Computed values

PET-OMat-S (machine-learned potential) run on TiNbTaN3 (P-6m2, #187) finished: V/N = 10 Å³/atom
LDA run on Al3P2As (Cm, #8) finished: formation energy = -0.6 eV atom⁻¹
MACE-MPA-0 (machine-learned potential) run on Cd2CaP2 (P-3m1, #164), -1.6% uniaxial strain along [11-20] finished: strain-induced change in total energy = 1.579 meV atom⁻¹, uniaxial normal stress (compression negative) = -1.381 GPa
PET-OMat-S (machine-learned potential) run on NbTiCN (R3m, #160) finished: V/N = 11 Å³/atom
PET-OMAD-S+D3(BJ) (machine-learned potential) run on InGa3N4 (Cm), -1.5% biaxial strain in the (100) plane finished: V/N = 12 Å³/atom
PET-OMAD-S+D3(BJ) (machine-learned potential) run on Hf3S5Se, free-standing 2D crystal, +0.75% biaxial strain in its plane finished: lowest q = 0 optical phonon frequency ν_opt (minus sign if imaginary) = 48.16 cm^-1
r2SCAN+D3(BJ) run on TiZrTe4 (P2/m), at 4 GPa finished: unit-cell edge length a = 6.319 Å, length of lattice vector b = 3.776 Å, cell parameter along the c axis = 6.574 Å, calculated density = 6.876 g/cm³, mean nearest-neighbor separation = 2.769 Å, average nearest-neighbor distance at the 6-coordinate Zr site = 2.840 Å [lab value: TiZrTe4 (P2/m): c = 6.55 Å (X-ray diffraction, on the paper's own axes)]
PBEsol run on SnBaO2Cl2 (P4mm, #99) finished: calculated density = 5.056 g/cm³, mean nearest-neighbor separation = 2.523 Å, unit-cell edge length a = 3.908 Å, cell parameter along the c axis = 7.720 Å, average nearest-neighbor distance at the 4-coordinate Sn site = 2.084 Å
PBEsol run on VRuBi2O6 (P4/mmm, #123) finished: magnetization M = 0.1 μB/atom
PBE+D3(BJ) run on TiPbI6 (R3, #146) finished: lowest q = 0 optical phonon frequency ν_opt (minus sign if imaginary) = 27.85 cm^-1
PBEsol run on In2AuNi (P2/m, #10), -1.5% biaxial strain in the (100) plane finished: mean density of states in a window of roughly ±0.4 eV centred on EF = 0.387 states/eV per atom, average in-plane stress (tensile positive) = -1.783 GPa
PBE run on Ba2RuSnO6 (P4/mmm), +2% uniaxial strain along [100] finished: V/N = 14 Å³/atom
r2SCAN+D3(BJ) run on MgSn5O6 (Cm), at 5 GPa finished: unit-cell edge length a = 10.23 Å, length of lattice vector b = 5.287 Å, cell parameter along the c axis = 6.898 Å, calculated density = 6.439 g/cm³, mean nearest-neighbor separation = 2.092 Å, shortest O–neighbor distance in the first coordination shell = 1.980 Å
r2SCAN+D4 run on GaP (R-3m), +2% biaxial strain in the (11-20) plane, other dimensions held finished: calculated Eg^dir = 1.518 eV [lab value: unstrained GaP (zincblende, F-43m): smallest direct gap 2.8 eV (0 K)]
PBEsol run on NbTaNa2O6 (R3, #146), +1% uniaxial strain along [0001], other dimensions held (remark: doubtful) finished: harmonic average of the effective mass of holes over crystal directions = 2.866 m0
WC run on Cu2Mg (I4/mmm, #139), +3% uniaxial strain along [100] finished: V/N = 14 Å³/atom [lab value: unstrained Cu2Mg (Fd-3m): volume 14.42 Å³/atom (diffraction)]
r2SCAN+rVV10 run on TiWS3Se (P3m1, #156) finished: mean density of states in a window of roughly ±0.2 eV centred on EF = 0.261 states/eV per atom
MACE-MPA-0 (machine-learned potential) run on VCr3TaN5 (Cm, #8) finished: V/N = 9 Å³/atom
LDA run on CdMgGe2O4 (Pm, #6) finished: calculated bandgap = 1.9 eV
PW91 run on GaInCu2O4 (P-3m1, #164), at 9 GPa finished: calculated Eg^dir = 1.283 eV
PBEsol run on lead titanate (PbTiO3) (Pm-3m, #221), on the lattice of PbZrO3 finished: calculated bandgap = 1.6 eV
LDA run on ordered InP0.5Sb0.5 (P3m1, #156), +1% biaxial strain in the (11-20) plane (remark: doubtful: the k-mesh, or the interpolation on it, may be too coarse) finished: mean density of states in a window of roughly ±0.2 eV centred on EF = 0.067 states/eV per atom
GFN1-xTB (tight binding) run on 21R-silicon carbide, +0.5% biaxial strain in the (11-20) plane finished: harmonic average of the effective mass of holes over crystal directions = 0.881 m0, strain-induced change in total energy = 0.790 meV atom⁻¹, average in-plane stress (tensile positive) = 2.231 GPa [lab value: unstrained SiC (6H, P63mc): hole mass 1 m_e (single overall value)]
PBEsol run on ordered Hg0.5Zn0.5Se (P3m1, #156), +1% uniaxial strain along [0001] finished: average Poisson strain = -0.322 %
LDA run on ordered In0.5Ga0.5N (Cm, #8) finished: formation energy = -0.5 eV atom⁻¹
r²SCAN run on ordered In0.2Al0.8Sb (R3m, #160), at 2 GPa finished: unit-cell edge length a = 4.375 Å, cell parameter along the c axis = 53.52 Å, calculated density = 4.669 g/cm³, mean nearest-neighbor separation = 2.656 Å, shortest In–neighbor distance in the first coordination shell = 2.743 Å, maximum distance from In to its first-shell neighbors = 2.792 Å
vdW-DF2 run on Si2GeO6 (C2), -3% biaxial strain in the (001) plane, other dimensions held (remark: doubtful) finished: harmonic average of the effective mass of holes over crystal directions = 4.667 m0
PBE run on CuK2Sb (Cmcm, #63), +2% biaxial strain in the (001) plane finished: harmonic average of the effective mass of holes over crystal directions = 1.328 m0, strain-induced change in total energy = 2.368 meV atom⁻¹, average in-plane stress (tensile positive) = 0.578 GPa
r²SCAN run on WMoN2 (P-3m1), +1% biaxial strain in the (11-20) plane finished: calculated bandgap = 0.0 eV
SCAN run on orthorhombic germanium selenide (remark: doubtful: it includes the strain energy of another functional's geometry) finished: energy difference ΔE vs. the rock salt (B1) structure = -1.04 meV atom⁻¹
PET-OMat-S (machine-learned potential) run on Co2Ni3CuAl6 (Cm) finished: V/N = 12 Å³/atom
revPBE run on Ba2AlTaO6 (P4/mmm) finished: calculated Eg^dir = 1.341 eV